Calculated properties

Compound, Space group, Case, Functional, Result, experiment
α-Ta2C, P-3m1, "(11-20) surface, 7.7 Å film", GGA-PBEsol, electron work function 3.67 eV, -
orthorhombic tridymite (SiO2), C222_1, "(110) slab, 8.8 Å thick layer", GGA-PBEsol, computed lowest direct bandgap 2.538 eV, "bulk SiO2 (P42/mnm): optical gap = 8.75 eV (single crystal, 290 K, optical absorption threshold)"
Pt2CuAl2, P3m1, "Ru-on-Pt substitution (Ru_Pt) (next to 5 Al, 3 Cu and 3 Pt), site fraction 1/12", LAK, N(E) within ~0.4 eV of EF 0.423 states/eV per atom, -
ε-Fe, -, -, GGA-PBEsol, N(E) within ~0.2 eV of EF 1.132 states/eV per atom; average Fermi velocity 3.924 10⁵ m/s, -
NiGa2S4, -, "neutral Ni vacancy in a sheet, 28-atom cell", r²SCAN, total spin moment ms of the cell 4 μB; maximum spin magnetic moment on a single atom 1.100 μB, -
InAlP2, P3m1, -, GGA-PBEsol, D_calc 3.717 g/cc; mean nearest-neighbour distance 2.415 Å; unit-cell parameter a 8.004 Å; c-axis length 6.563 Å; average distance from Al to its 4 nearest neighbors 2.392 Å, -
AlBN2, -, "(11-20) surface slab, approximately 7 Å thick, indexed in the ordered unit cell, with In on the outermost Al sites", PBE0@PBE, computed lowest direct bandgap 2.664 eV, -
HfZr3O8, Pmm2, -, GGA-PBE, computed largest eigenvalue gap in the neighborhood of the Fermi level 4.186 eV; computed ε(lowest unoccupied) − ε(highest occupied) 4.186 eV, -